Task: estimate the BLYP result for MoCo2 [Immm, No. 71] ((001) in-plane biaxial strain of +3%, no out-of-plane cell relaxation).
Answer: net moment 0.5 μB per atom

Q: What does HISS give for B2 CoFe [Pm-3m, No. 221] (+2.4% (110) biaxial strain)?
A: The net moment is 2.5 μB per atom.
Experiment gives unstrained CoFe (Pm-3m) a saturation moment per atom of 2.5 μB (0 K).

Q: What does DFT-r2SCAN give for half-Heusler ErPtBi (+2% (001) biaxial strain)?
A: The net moment is 1.0 μB per atom.

Q: What does HISS give for Mo2AlSb3 [P-4m2, No. 115]?
A: The net moment is 0.3 μB per atom.

Task: estimate the LDA (VWN) result for LaNiO2 [P4/mmm, No. 123] (-1% (100) biaxial strain).
Answer: net moment 0.0 μB per atom

Task: estimate the MVS result for Cd2MnI5Cl [Cm, No. 8] (+1.5% uniaxial strain parallel to [100]).
Answer: net moment 0.6 μB per atom

Q: What does PBEsol+SOC give for Na2MnSnBr6 [R3, No. 146]?
A: The net moment is 0.5 μB per atom.

Q: What does DFT-r2SCAN give for PtNi [R-3m, No. 166] (+0.5% (11-20) biaxial strain)?
A: The net moment is 0.6 μB per atom.
In experiments on unstrained Ni0.5Pt0.5 (alloy, Fm-3m), the saturation moment per atom is 0.22 μB (average moment per atom).

Q: What does vdW-DF-cx give for Heusler Co2MnGa (-2% (111) biaxial strain)?
A: The net moment is 1.0 μB per atom.
As measured, Co2MnGa (Fm-3m) has a net moment of 1.02 μB/atom (at 5 K, by SQUID magnetometry, on a single crystal).

Task: estimate the DFT (LDA) result for LaRh2NiB [P4/mmm] (on the lattice of ScRh2NiB).
Answer: net moment 0.0 μB per atom

Q: What does r²SCAN+SOC give for RhMn [Pm-3m] (on the lattice of RhGa)?
A: The net moment is 2.1 μB per atom.

Task: estimate the optB88-vdW result for TiCd2 [P6/mmm, No. 191].
Answer: net moment 0.0 μB per atom

Q: What does DFT-PBEsol give for Ba10LaEu [I4/mmm, No. 139]?
A: The net moment is 0.6 μB per atom.

Q: What does optPBE-vdW give for Os2AlInO8 [P-1, No. 2]?
A: The net moment is 0.1 μB per atom.

Task: estimate the DFT-HSE06 result for V2S5 [C2/c, No. 15].
Answer: net moment 0.6 μB per atom

Q: What does MS-PBEl give for CoPt [P4/nmm] (on the lattice of RuPt)?
A: The net moment is 1.1 μB per atom.
When unstrained CoPt (tetragonal, P4/mmm) is measured, the saturation moment per atom is 1.18 μB (low temperature).